At the SevenNet-l3i5 (machine-learned potential) level, the neutral oxygen interstitial in trigonal Ge in P-3m1 (36-atom supercell, elemental reference states) shows a formation energy of -1.09 eV.
At the PET-MAD-S 1.6 (machine-learned potential) level, the (010) surface of GeSiO4 in Cmmm (15.3 Å film) shows a surface energy of 1.26 J/m2.
According to MACE-MPA-0 (machine-learned potential), cubic Al2 Co1 Ir1 in Fm-3m has a volume of 12.8 Å³/atom.
At the optB88-vdW level, tetragonal Al1 As2 Ga2 Sb1 (100) in I-4m2 (4.1 Å thick) (remark: doubtful: it includes the strain energy of another functional's geometry) shows a surface energy of 0.58 J/m2.
According to PBE, trigonal Gd1 In1 O6 Sc2 in P-3m1 has a magnetic moment of 0.70 μB/atom.
According to HSE06@PBE, monoclinic Ge2 N4 Si1 (010) in P21/m (7.6 Å thick) has a calculated smallest direct gap of 2.173 eV.
At the r2SCAN level, orthorhombic Au1 K1 S1 (100) in Cmcm (12.5 Å thick) shows a mean distance to the nearest neighbour of 2.608 Å, a distance between the film's outermost nuclei of 9.638 Å and a shortest distance between two atoms of 2.318 Å.
At the PBE level, rhombohedral Ga1 In1 S3 in R32 shows a lowest optical phonon at the zone centre (negative if imaginary) of 59.87 cm⁻¹.
According to PBE, tetragonal B2 Ba1 Cu2 O6 in I4/mcm (remark: not the ground state) has a volume of 14.3 Å³/atom.
According to LDA, a neutral oxygen vacancy (site 3 of 4) in trigonal Ge1 Mg3 O8 Si1 Zn1 in P3m1 (28-atom supercell, elemental reference states) (remark: doubtful: it includes the strain energy of another functional's geometry) has a formation energy of 6.64 eV.
According to PBEsol+D3(BJ), a neutral silver antisite on the gold site (site 1 of 2) in triclinic Ag1 Au2 I8 Li1 in P-1 (24-atom supercell, elemental reference states) (remark: doubtful: it includes the strain energy of another functional's geometry) has a formation energy of 0.08 eV.
At the rigid-ion Morse (force field) level, MgCoTi2O6 in R3 shows a bulk modulus of 161 GPa.
At the PBEsol level, Cl substituting for O (site 3 of 6) in MgZn5O6 in P3m1 (1 in 18) shows a calculated widest gap near the Fermi level of 0.723 eV and a calculated gap between filled and empty levels of 0.000 eV.
At the HSE06 level, the (110) surface of zinc-blende CuCl in F-43m (7.5 Å film) shows an ionization potential of 6.47 eV.
At the HSE06@PBE level, a 2D sheet of rhombohedral MoS2 (1-layer slab) shows an ionization potential of 6.13 eV. When MoS2 (2H monolayer, P63/mmc) is measured, the ionisation energy is 6.02 eV (monolayer, UPS).
At the r2SCAN level, 2H-GaP (10-10) (10.0 Å thick) shows an ionization potential of 5.46 eV. As measured, GaP (F-43m) has an ionisation energy of 5.86 eV.